{"formula": "LaYAl2O6", "sg": "I-42m", "case": "at 4.5 GPa", "xc": "HSE06@PBE", "theoretical band gap Eg [eV]": 5.47}
{"formula": "MoNiCuAl", "sg": "Pmmm", "case": "+1% biaxial strain in the (001) plane", "xc": "PBEsol", "volume per atom [A^3/atom]": 12.9}
{"formula": "MoSTe", "case": "2D form, -2% biaxial strain in its plane", "xc": "HSE06@PBE", "theoretical Eg^dir [eV]": 2.143}
{"formula": "Li2NbAsO6", "sg": "R3", "xc": "HSE06@PBE", "theoretical band gap Eg [eV]": 4.62}
{"formula": "BaMg2P2", "sg": "P-3m1", "case": "-1.2% biaxial strain in the (10-10) plane", "xc": "PBE", "theoretical Eg^dir [eV]": 1.702}
{"formula": "Bi4FeAl7O18", "sg": "P2", "xc": "PBE+U", "lattice parameter along the a axis [Å]": 7.816, "unit-cell parameter b [Å]": 5.823, "unit-cell parameter c [Å]": 8.300, "β (conventional cell) [°]": 90.10}
{"formula": "CoCu", "sg": "R-3m", "xc": "WC", "E_f [eV atom⁻¹]": 0.15}
{"formula": "MoWO6", "sg": "P4mm", "case": "+0.75% biaxial strain in the (001) plane", "xc": "r2SCAN", "volume per atom [A^3/atom]": 14.2}
{"formula": "TaVO5", "sg": "Cm", "xc": "PBE", "volume per atom [A^3/atom]": 13.4, "expt.": "TaVO5 (Pnma): volume 16.19 Å³/atom (diffraction)"}
{"formula": "Sb2S3 (antimony trisulfide)", "sg": "R-3m", "xc": "SevenNet-0+D3(BJ) (machine-learned potential)", "C44 [GPa]": 17.31}
{"formula": "In3AlP4", "sg": "Pm", "xc": "r2SCAN", "electron band mass [mₑ]": 0.14}
{"formula": "In2GaAl2P5", "sg": "R3m", "xc": "r2SCAN", "hole effective mass (harmonic mean over directions) [mₑ]": 0.292}
{"formula": "SnGe2Te3", "sg": "P4/mmm", "case": "at 2 GPa", "xc": "r2SCAN", "lattice parameter along the a axis [Å]": 4.278, "unit-cell parameter c [Å]": 18.10, "density ρ [g/cm3]": 6.483, "average nearest-neighbor distance ⟨dNN⟩ [Å]": 2.975, "minimum first-shell distance around Sn [Å]": 3.025, "maximum distance from Sn to its first-shell neighbors [Å]": 3.083}
{"formula": "Ti2HfCN2", "sg": "P3m1", "case": "-4.5% biaxial strain in the (11-20) plane, other dimensions held", "xc": "PBEsol", "density of states within about 0.2 eV of the Fermi energy [states/eV per atom]": 0.310, "total energy per atom referenced to zero strain [meV/atom]": 100.3, "average in-plane normal stress (+ tensile, − compressive) [GPa]": -38.34}
{"formula": "GeSi7C8", "sg": "P3m1", "xc": "PBEsol", "E_f [eV atom⁻¹]": -0.19}
{"formula": "Na2MgVF7", "sg": "Imma", "xc": "r2SCAN", "largest on-site spin moment [Bohr magnetons]": 1.880}
{"formula": "W4S3Se5", "sg": "Pm", "case": "+1.2% shear strain between [010] and [001]", "xc": "r2SCAN+rVV10", "hole effective mass (harmonic mean over directions) [mₑ]": 0.711}
{"formula": "Ta3NbO10", "sg": "Amm2", "case": "+0.5% uniaxial strain along [100]", "xc": "HSE06", "theoretical band gap Eg [eV]": 4.17}
{"formula": "rutile-type vanadium(II) fluoride", "case": "-1% biaxial strain in the (001) plane", "xc": "MACE-MPA-0 (machine-learned potential)", "remark": "without LO-TO splitting", "highest Γ-point phonon frequency [cm-1]": 433}
{"formula": "LiBiO2", "sg": "P4mm", "xc": "MACE-MPA-0+D3(BJ) (machine-learned potential)", "remark": "without LO-TO splitting", "highest Γ-point phonon frequency [cm-1]": 492}
{"formula": "SnPt2Se6", "sg": "P-3m1", "xc": "PBE+D3(BJ)", "lattice parameter along the a axis [Å]": 3.796, "unit-cell parameter c [Å]": 15.60, "density ρ [g/cm3]": 8.382, "average nearest-neighbor distance ⟨dNN⟩ [Å]": 2.594, "minimum first-shell distance around Pt [Å]": 2.527, "maximum distance from Pt to its first-shell neighbors [Å]": 2.535}
{"formula": "KCuF3 (potassium copper fluoride)", "sg": "Pm-3m", "xc": "PBEsol", "lattice parameter along the a axis [Å]": 4.008, "density ρ [g/cm3]": 4.117, "average nearest-neighbor distance ⟨dNN⟩ [Å]": 2.170}
{"formula": "IrNiSi4", "sg": "R-3m", "xc": "PBE", "density of states within about 0.2 eV of the Fermi energy [states/eV per atom]": 0.238}
{"formula": "Se (selenium)", "sg": "C2/m", "xc": "PBE+D3(BJ)", "lattice parameter along the a axis [Å]": 6.729, "unit-cell parameter b [Å]": 3.790, "unit-cell parameter c [Å]": 5.166, "density ρ [g/cm3]": 5.974, "average nearest-neighbor distance ⟨dNN⟩ [Å]": 2.665, "β (conventional cell) [°]": 91.26, "expt.": "Se (granular): density 4.8 g/cm³"}
{"formula": "Ge2BiSb3Te8", "sg": "Cm", "case": "at 3 GPa", "xc": "PET-OMat-S (machine-learned potential)", "volume per atom [A^3/atom]": 28.8}
{"formula": "ZrTaSi2", "sg": "Pm", "xc": "MACE-MPA-0 (machine-learned potential)", "remark": "without LO-TO splitting", "highest Γ-point phonon frequency [cm-1]": 412}
{"formula": "SrMg4Al", "sg": "P-6m2", "xc": "SevenNet-l3i5 (machine-learned potential)", "min. optical phonon freq. at Γ (imag. as negative) [cm-1]": 24.60}
{"formula": "VMoN2", "sg": "P-6m2", "xc": "RPBE", "density of states within about 0.2 eV of the Fermi energy [states/eV per atom]": 0.628}
{"formula": "Cu3BiS3", "sg": "P212121", "xc": "r2SCAN", "remark": "doubtful", "electron band mass [mₑ]": 0.67}
{"formula": "ZrSe3 (zirconium triselenide)", "case": "2D form, -0.8% biaxial strain in its plane", "xc": "PBEsol", "remark": "doubtful: the gap is so narrow that the bands may be crossed or inverted", "theoretical Eg^dir [eV]": 0.320}
{"formula": "GeSi3", "sg": "C2/m", "xc": "r2SCAN", "density ρ [g/cm3]": 3.146, "average nearest-neighbor distance ⟨dNN⟩ [Å]": 2.362, "lattice parameter along the a axis [Å]": 12.87, "unit-cell parameter b [Å]": 3.885, "unit-cell parameter c [Å]": 6.726, "β (conventional cell) [°]": 100.0}
{"formula": "Mn3AlC", "sg": "Pm-3m", "case": "spins ferromagnetic", "xc": "LDA (VWN)", "theoretical band gap Eg [eV]": 0.00}